DFT results

1. Ga₄S₃Se₃ (P2/m): r²SCAN+D3(BJ) calculated density 4.919 g/cm^3, average nearest-neighbor distance ⟨dNN⟩ 2.434 Å, lattice parameter along the a axis 6.259 Å, cell parameter along the b axis 3.608 Å, length of lattice vector c 9.150 Å, cell angle beta (conventional cell) 91.07 deg
2. Hf₂V₂Si₃Ge (Pm), biaxial ε∥ = +0.8%, (001) plane: GGA-PBE V/N 15.9 Å³/atom
3. TaZr₂N₃ (I4/mmm): GGA-PBEsol V/N 11.3 Å³/atom
4. α-cristobalite SiO₂ (P4₁2₁2): PET-MAD-S 1.6 (machine-learned potential) Voigt–Reuss–Hill shear modulus 40.82 GPa, E_VRH 69.03 GPa, single-crystal elastic constant C11 56.47 GPa, single-crystal elastic constant C12 3.68 GPa, single-crystal elastic constant C13 -4.26 GPa, single-crystal elastic constant C33 55.38 GPa [experiment: shear modulus 39.1 GPa (low cristobalite), Young's modulus 65.2 GPa (single crystal, Brillouin scattering), C11 59.4 GPa (Brillouin scattering), C12 3.8 GPa (Brillouin scattering), C13 -4.4 GPa (Brillouin scattering), C33 42.4 GPa (Brillouin scattering)]
5. monoclinic LiYO₂: GGA-PBE minimum distance from Li to its nearest neighbors 1.902 Å, maximum distance from Li to its first-shell neighbors 1.999 Å
6. Pb₂CGe (P3m1), under 2 GPa: rev-vdW-DF2 lattice parameter along the a axis 3.572 Å, length of lattice vector c 25.23 Å, calculated density 8.915 g/cm^3, average nearest-neighbor distance ⟨dNN⟩ 2.545 Å, minimum distance from Ge to its nearest neighbors 2.802 Å, maximum distance from Ge to its first-shell neighbors 3.178 Å
7. ZrTiO4 (Cm), +1% biaxial strain in the (001) plane: PET-OMat-S+D3(BJ) (machine-learned potential) (remark: doubtful) V/N 13.7 Å³/atom
8. Sr3SbCl3 (Pm-3m): GGA-PBE electron effective mass m* 0.42 m₀
9. MgTiSe₃ (Cm): MACE-MPA-0 (machine-learned potential) (remark: without LO-TO splitting) highest optical phonon frequency at Γ 279 cm⁻¹
10. Ni₂AgIn (P-6m2): MACE-MPA-0 (machine-learned potential) V/N 16.7 Å³/atom
11. HfTi₂VS₈ (P2/m): GGA-PBEsol electron spin polarization in an energy window around EF 42.18 %, largest local spin magnetic moment μ_spin 0.800 μB
12. ReSeS (P-6m2): PBE+D3(BJ) calculated density 9.201 g/cm^3, average nearest-neighbor distance ⟨dNN⟩ 2.451 Å, lattice parameter along the a axis 3.157 Å, length of lattice vector c 24.86 Å, mean distance d_avg of the 6 nearest atoms from the Re site 2.469 Å
13. Cd₅Al₃ (Amm2): optB86b-vdW electronic density of states near the Fermi level (within about 0.2 eV) 0.367 states/eV per atom
14. Ca₂Ni₆P₅ (I4/mmm), under 6 GPa: GGA-PBEsol electronic density of states near the Fermi level (within about 0.4 eV) 0.524 states/eV per atom
15. LaPt2Zn (P63/mmc), on the lattice of LaNi2Zn: GGA-PBEsol (remark: doubtful: the average over energy may be far from the value at the Fermi level itself, and can even change the other way) electronic density of states near the Fermi level (within about 0.4 eV) 0.415 states/eV per atom
16. MoWTe4, sheet: optB88-vdW (remark: without LO-TO splitting) highest optical phonon frequency at Γ 272 cm⁻¹
17. CuO₂ (Fd-3m), under 8 GPa: GGA-PBE electronic density of states near the Fermi level (within about 0.4 eV) 0.785 states/eV per atom, electron spin polarization in an energy window around EF 60.73 %, largest local spin magnetic moment μ_spin 0.345 μB
18. GeSi₃ (Cm), uniaxially strained by -2% along [001]: GGA-PBE hole eff. mass (directional harmonic avg.) 0.267 m₀, energy relative to the unstrained structure 3.286 meV per atom, applied uniaxial stress (σ > 0 for tension) -2.326 GPa
19. KLiMoO₄ (Cm): GGA-PBEsol lattice parameter along the a axis 12.14 Å, cell parameter along the b axis 5.888 Å, length of lattice vector c 6.960 Å, calculated density 2.913 g/cm^3, average nearest-neighbor distance ⟨dNN⟩ 1.904 Å, cell angle beta (conventional cell) 109.2 deg
20. Sn₂AsF (Pmn2₁): optB88-vdW electron effective mass m* 0.24 m₀
21. GaAl₃P₃As (R3m), uniaxially strained by +1.2% along [0001]: r²SCAN+D3(BJ) theoretical Eg (direct) 2.258 eV
22. In2GaP2As (I-4m2): GFN1-xTB (tight binding) Voigt–Reuss–Hill shear modulus 23.81 GPa, E_VRH 63.76 GPa, single-crystal elastic constant C11 106.7 GPa, single-crystal elastic constant C12 36.22 GPa, single-crystal elastic constant C13 54.72 GPa, single-crystal elastic constant C33 90.43 GPa
23. CoRuV4 (P4/mmm): SevenNet-0 (machine-learned potential) single-crystal elastic constant C11 162.1 GPa, single-crystal elastic constant C12 174.2 GPa, single-crystal elastic constant C13 133.8 GPa, single-crystal elastic constant C33 186.2 GPa, single-crystal elastic constant C44 -14.73 GPa
24. EuScCu₁₂As₇ (P-6): PBE+U formation energy -0.20 eV per atom
25. cubic Hf₃N₄ (I-43d), biaxial ε∥ = -1%, (111) plane: PET-MAD-S 1.6 (machine-learned potential) V/N 10.7 Å³/atom [experiment: unstrained Hf3N4 (I-43d): volume 10.75 Å³/atom (diffraction)]
26. SiGe (P-6m2), under 1.5 GPa: HSE06 theoretical electronic band gap 0.71 eV [experiment: Si0.5Ge0.5 (alloy, amorphous): optical gap 1.45 eV (film, hydrogenated a-Si,Ge:H, about 50 at.% Ge, glow discharge, Tauc plot)]
27. Pb2SnTiO6 (P4mm), -1% biaxial strain in the (001) plane: HSEsol theoretical electronic band gap 3.39 eV
28. Al₂PAs (Pmm2): PW91 V/N 22.1 Å³/atom
29. anatase (TiO₂): PBEsol+D3(BJ) min. optical phonon freq. at Γ (imag. as negative) 142.2 cm⁻¹, ⟨ε∞⟩ 6.654, mean long-wavelength refractive index 2.579, optical birefringence (extraordinary minus ordinary) -0.119 [experiment: electronic permittivity 6.25 (anatase, at 600 nm), refractive index 2.5 (anatase), size of the birefringence 0.073 (anatase, at 589 nm)]
30. FeGa₃ (P4₂/mnm): r²SCAN calculated density 7.090 g/cm^3, average nearest-neighbor distance ⟨dNN⟩ 2.352 Å, lattice parameter along the a axis 6.186 Å, length of lattice vector c 6.489 Å, mean distance d_avg of the 9 nearest atoms from the Fe site 2.447 Å [experiment: a = 6.266, c = 6.559 Å (Guinier X-ray powder diffraction)]
31. NaCl-type BaSe: PET-OMat-S+D3(BJ) (machine-learned potential) V/N 36.1 Å³/atom [experiment: volume 35.94 Å³/atom (diffraction)]
32. NbW₂Ta (P4mm): GGA-PBEsol min. optical phonon freq. at Γ (imag. as negative) 120.3 cm⁻¹